Calculated properties

* monoclinic GaAl$_4$As$_5$ (#8), (010) surface plane, 6.0 Å thick film: HSE06@PBE valence band maximum below the vacuum level 5.74 eV
* γ-InSe, 2D sheet, 3 layers thick: r2SCAN+D3(BJ) E$_{vac}$ − E$_{CBM}$ 4.59 eV; vs experiment: InSe (layered, R3m): electron affinity 4.45 eV (few layers)
* monoclinic Ga$_3$Al$_2$As$_2$Sb$_3$ (#8), neutral Sb$_{\mathrm{As}}$ defect, relative to the pure elements, supercell of 30 atoms: PBEsol energy of formation 0.43 eV
* rutile GeO$_2$ (#136), (001) surface plane, 5.8 Å thick film: PBEsol+D3(BJ) calculated energy gap 2.41 eV; vs experiment: bulk GeO2 (rutile, P42/mnm): band gap 4.68 eV (10 K, optical absorption)
* Zr3CN2 (Immm), (010) surface, 4.6 Å film: PET-MAD-S 1.6 (machine-learned potential) surface energy 1.81 J/m²
* monoclinic Co$_6$Ni$_2$SiGe$_3$ (#6): r2SCAN heat of formation -0.16 eV atom⁻¹
* monoclinic HfZrS$_2$Se$_2$ (#10): PBE+D3(BJ) cell length a 5.938 Å, cell length b 3.676 Å, lattice constant c 6.346 Å, calculated density 5.897 g/cm³, mean nearest-neighbor separation 2.583 Å, cell angle beta (conventional cell) 91.32 deg
* rhombohedral GeSb$_2$S$_2$Te$_2$ (#160): LDA (VWN) calculated minimum direct band gap 0.184 eV
* wurtzite MgTe, (10$\bar{1}$0) surface plane, 8.0 Å thick film: PBEsol E$_{vac}$ − E$_{CBM}$ 3.55 eV
* orthorhombic Ca$_3$PbF$_8$ (#65), S$_{\mathrm{F}}$ defect (next to 3 Ca, 6 F and 1 Pb), 1 of 16 replaced: PBE substitutional energy 6.14 eV
* tetragonal Al$_2$AsSb (#115): PBE+D3(BJ) calculated largest energy gap near the Fermi level 0.710 eV, calculated gap between the highest occupied and lowest unoccupied levels 0.710 eV
* monoclinic Ge$_3$Si$_3$N$_8$ (#6), neutral V$_{\mathrm{Ge}}$ defect (site 2 of 3), simulation box of 28 atoms: mBJ total spin magnetic moment of the cell 4 μ_B, largest atomic spin magnetic moment 0.902 μ_B
* monoclinic Bi$_2$Sb$_2$Se$_3$Te$_3$ (#8), neutral V$_{\mathrm{Sb}}$ defect (site 2 of 2), relative to the pure elements, supercell of 30 atoms: r2SCAN+rVV10 (remark: doubtful: it includes the strain energy of another functional's geometry) energy of formation 2.29 eV
* monoclinic ZrTiH$_2$ (#6): SevenNet-l3i5 (machine-learned potential) volume 11.7 A^3/atom
* hexagonal VNbC$_2$ (#187), B$_{\mathrm{C}}$ defect, 1 of 18 replaced: r2SCAN (remark: doubtful: it includes the strain energy of another functional's geometry) substitutional energy 0.43 eV
* L11 PtCu, neutral N$_{\mathrm{i}}$ defect, simulation box of 32 atoms: PBE density of states within about 0.4 eV of the Fermi energy 0.518 states/eV per atom
* tetragonal MgHgS$_2$ (#123), (110) surface plane, 16.3 Å thick film: PBE work function Φ 4.82 eV
* ZrSnSe$_3$S, 2D sheet: HSE06 calculated energy gap 0.44 eV
* orthorhombic TaTi$_3$Si$_4$ (#47), W$_{\mathrm{Ta}}$ defect, 1 of 4 replaced: PBE cell length a 3.575 Å, cell length b 4.424 Å, lattice constant c 7.546 Å, mean dopant–neighbour distance over the 12 closest atoms 2.769 Å, relative change in mean atomic volume -0.428 %
* Al3PAs2 (Cm): PET-OMAD-S (machine-learned potential) volume 22.0 A^3/atom
* beta-Si$_3$N$_4$, neutral V$_{\mathrm{N}}$ defect (site 1 of 2), simulation box of 28 atoms: LDA calculated largest energy gap near the Fermi level 2.265 eV, calculated gap between the highest occupied and lowest unoccupied levels 0.000 eV; vs experiment: undoped Si3N4 (amorphous): band gap 5.0 eV (approximate value)
* rhombohedral TaNbC$_2$ (#166), (11$\bar{2}$0) surface plane, 9.4 Å thick film: WC work function Φ 3.82 eV
* monoclinic AgCuGeSe$_3$ (#8), (010) surface plane, 6.2 Å thick film: PBE calculated energy gap 0.56 eV
* cubic CaMg$_3$ (#225), Au$_{\mathrm{Mg}}$ defect (next to 8 Mg), 1 of 24 replaced: PBE density of states within about 0.4 eV of the Fermi energy 0.467 states/eV per atom